Computed values

1. ordered Hf₀.₁₂₅Ti₀.₈₇₅Si (Pm, No. 6), Zr_Ti center (site 7 of 7), 1 in 14: GGA-PBE ΔE_sub -0.12 eV
2. PtTe2, Bi substituting for Pt in a sheet, 1 in 12: SevenNet-l3i5 (machine-learned potential) ΔE_sub 1.21 eV
3. Zn₃Sc(0001) slab (P6₃/mmc, No. 194), 6.5 Å film: GGA-PBE (remark: doubtful) electronic density of states near the Fermi level (within about 0.2 eV) 0.302 states/eV per atom
4. ordered In₀.₄Ga₀.₄Al₀.₂As(100) slab (Imm2, No. 44), 8.2 Å film: GGA-PBEsol calculated smallest direct gap 0.948 eV
5. K2TaNbO6 (P4/mmm), neutral H interstitial, 40-atom cell: GGA-PBEsol greatest distance moved by any host atom 0.197 Å
6. KHS (P21/m), (010) surface, 12.2 Å film: revPBE E_vac − E_VBM 4.81 eV
7. ordered Hf₀.₅Zr₀.₅O₂ (Pmmn, No. 59), Va_Hf⁰ center, 48-atom cell, from the pure elements: GGA-PBE (remark: doubtful: it includes the strain energy of another functional's geometry) E_form 17.11 eV
8. AlGaInAsSb₂ (C222, No. 21): MACE-MPA-0 (machine-learned potential) (remark: doubtful: the cell and its end members may not have kept one structure) ΔE_mix vs. F222 In₂AlAsSb₂ and F222 Ga₂AlAsSb₂ 9.124 meV atom⁻¹
9. Sn₃S₂ (P2₁/m, No. 11), two-dimensional crystal, 1 layer: rev-vdW-DF2 electron work function 4.56 eV
10. CdZnO2 (P3m1), Cu substituting for Zn, under -2.4% of biaxial strain in the (0001) plane (on the ordered crystal's own axes), 1 in 9: GGA-PBEsol total spin moment m_s of the cell 1.074 μ_B, maximum site-projected spin moment 0.559 μ_B
11. TiScN₂ (Pmmn, No. 59): GGA-PBE cell volume per atom 10.5 Å3/atom
12. LiF (I4/mmm), Cd substituting for Li, under +0.5% of biaxial strain in the (001) plane, 1 in 16: SevenNet-0 (machine-learned potential) ΔE_sub 4.74 eV
13. chalcopyrite SnZnP₂ (I-42d, No. 122): HSE06@PBE calculated smallest direct gap 1.671 eV [observed: band gap 1.45 eV (chalcopyrite, 300 K, direct, undoped)]
14. VSi (Amm2), (010) surface, 9.0 Å film: GGA-PBE calculated VBM–CBM gap 0.00 eV
15. WTaSe₄, two-dimensional crystal: GGA-PBE electronic density of states near the Fermi level (within about 0.4 eV) 0.480 states/eV per atom
16. CoVSi(110) slab (F-43m, No. 216), 5.7 Å film: GGA-PBEsol (remark: doubtful: it includes the strain energy of another functional's geometry) specific surface energy 2.95 J m⁻²
17. SnCuO₂ (P4mm, No. 99), two-dimensional crystal, 1 layer: r2SCAN+D3(BJ) (remark: doubtful) electronic density of states near the Fermi level (within about 0.2 eV) 0.230 states/eV per atom
18. TiCrSb2 (P-3m1), (10-10) surface, 14.0 Å film: r²SCAN (remark: doubtful) electron work function 4.90 eV
19. tetragonal WSi₂(001) slab (I4/mmm, No. 139), 3.9 Å film: GGA-PBEsol electron work function 4.53 eV [observed: WSi2 (I4/mmm): work function 4.7 eV (300 K)]
20. Cu₃AlSc₄ (Im-3m, No. 229): GGA-PBEsol electronic density of states near the Fermi level (within about 0.4 eV) 0.828 states/eV per atom
21. ScRbO₂(11-20) slab (P6₃/mmc, No. 194), 6.6 Å film: r²SCAN (remark: doubtful: it includes the strain energy of another functional's geometry) specific surface energy 0.76 J m⁻²
22. Sn₂NiFe (P6/mmm, No. 191): DFT-LDA electronic density of states near the Fermi level (within about 0.4 eV) 0.824 states/eV per atom, spin polarization P close to the Fermi level -23.29 %, maximum site-projected spin moment 1.766 μ_B
23. PbSnS₂ (P4/mmm, No. 123), Bi_Pb center, 1 in 8: GGA-PBEsol (remark: doubtful) ΔE_sub 0.71 eV
24. Al₂NP (R3m, No. 160): PBE+D3(BJ) unit-cell parameter a 3.446 Å, unit-cell parameter c 17.36 Å
25. ordered WSe₁.₂₅Te₀.₇₅ (P3m1, No. 156), Teᵢ⁰ center, 36-atom cell, from the pure elements: PET-OMAD-S+D3(BJ) (machine-learned potential) (remark: doubtful: the cells may differ in a second way, such as a distortion that only some of them made, so their differences needn't come from the stated change) E_form 3.31 eV
26. Sn₁₅AlTe₁₆ (Im-3m, No. 229): GGA-PBE calculated highest occupied to lowest unoccupied eigenvalue gap 0.000 eV
27. ReSTe (I-4m2, tetragonal), neutral Re antisite on the S site, 24-atom cell: HSE (remark: doubtful: the moment doesn't fit the electron count, so bands are partly filled on this k-mesh) calculated highest occupied to lowest unoccupied eigenvalue gap 0.000 eV, total spin moment m_s of the cell 3.5 μ_B, maximum site-projected spin moment 2.848 μ_B
28. Ni₂PdPt₃Fe₂ (Cmmm, No. 65): GGA-PBE unit-cell parameter a 7.350 Å, cell parameter along the b axis 7.721 Å, unit-cell parameter c 3.869 Å
29. ordered Mo₀.₅W₀.₅S₁.₅Se₀.₅ (P3m1, No. 156), Se_Mo⁰ center (next to 6 S), 36-atom cell, from the pure elements: MACE-MPA-0+D3(BJ) (machine-learned potential) E_form 5.12 eV
30. S (Cmmm, No. 65): DFT-LDA cell volume per atom 16.1 Å3/atom [observed: S (Fddd): volume 25.76 Å³/atom (298 K, diffraction)]
31. Ni₃Fe₂(100) slab (C2/m, No. 12), 3.6 Å film: GGA-PBEsol (remark: doubtful: it includes the strain energy of another functional's geometry) specific surface energy 2.99 J m⁻²
32. rock-salt KI, Se_I center, 1 in 16: vdW-DF-C09 total spin moment m_s of the cell 1 μ_B, maximum site-projected spin moment 0.819 μ_B